WMoSe$_{4}$ (space group P-3m1), +0.5% (0001) biaxial strain / PBE+D3(BJ) / strain normal to the (0001) plane: -0.197 %
CdZnSe$_{2}$ (space group R3m), +2% (0001) biaxial strain / PET-OMAD-S+D3(BJ) (machine-learned potential) / lowest optical phonon at the zone centre (negative if imaginary): 40.62 cm⁻¹
heazlewoodite-type nickel subselenide / LDA / volume: 14.4 Å³ per atom; vs lab value: volume = 15.22 Å³/atom (diffraction)
sodium octafluoroprotactinate (space group I4/mmm) / r2SCAN / static dielectric constant: 6.1
SnSi$_{2}$Ge$_{3}$ (space group Cm) / r2SCAN (remark: doubtful: so small a gap may close between the k-points) / calculated band gap: 0.09 eV
AuAg$_{2}$CuIn$_{12}$ (space group Pmm2), at 1 GPa / r2SCAN / density of states within about 0.4 eV of the Fermi level: 0.321 states/eV per atom
rutile tin(IV) oxide, at 8 GPa / MACE-MPA-0+D3(BJ) (machine-learned potential) / volume: 11.9 Å³ per atom; vs lab value: SnO2 (P42/mnm) at ambient pressure: volume = 11.92 Å³/atom (diffraction)
tungsten(IV) selenide, 2D sheet, biaxially strained in plane by +0.5% / SevenNet-l3i5 (machine-learned potential) / energy relative to the unstrained cell: 0.699 meV/atom / mean in-plane stress, positive in tension: 0.693 N/m
Ba$_{2}$TiRuO$_{6}$ (space group Fm-3m) / PBE / density of states at the Fermi level: 0.234 states/eV per atom / spin polarisation near the Fermi level: -99.92 % / largest spin moment on one atom: 1.351 μB
Ag$_{2}$Cu$_{3}$NiSn$_{2}$ (space group Pm), -2.4% (001) biaxial strain / PET-OMat-S (machine-learned potential) / energy relative to the unstrained cell: 3.777 meV/atom / mean in-plane stress, positive in tension: -1.516 GPa
Mg3Zn5S7Se (space group P3m1) / MACE-MPA-0 (machine-learned potential) / volume: 21.8 Å³ per atom
TiRu$_{2}$Al (space group P4/mmm), uniaxially strained by +1% along [001] / PBEsol / density of states within about 0.2 eV of the Fermi level: 0.622 states/eV per atom / mean Fermi velocity: 3.886 10⁵ m/s / energy relative to the unstrained cell: 1.275 meV/atom / uniaxial stress, positive in tension: 3.079 GPa
TiMo$_{3}$Fe$_{8}$ (space group P3m1) / EAM (force field) / bulk modulus: 204 GPa
Sr$_{2}$TiLaO$_{6}$ (space group Fm-3m) / PW91 / density of states within about 0.2 eV of the Fermi level: 0.767 states/eV per atom
YW2CoO8 (space group P2) / PBE+U / largest spin moment on one atom: 2.740 μB
Sc$_{2}$InGaO$_{6}$ (space group P-3m1), -0.8% (0001) biaxial strain / MACE-MPA-0+D3(BJ) (machine-learned potential) / volume: 12.2 Å³ per atom